pyrite-type GeN<sub>2</sub> / DFT (PBEsol) / compression modulus: 258 GPa; vs experimental value: bulk modulus = 284 GPa
Mg3ZnSe4 (R-3m) / HSE06 hybrid DFT / E<sub>f</sub>: -1.2 eV/atom
Pt<sub>2</sub>NiGa (P4/mmm) / optB88-vdW / total magnetic moment per atom: 0.2 μB per atom
CsRb<sub>2</sub>LiF<sub>4</sub> (Imm2) / DFT (PBEsol) / compression modulus: 29 GPa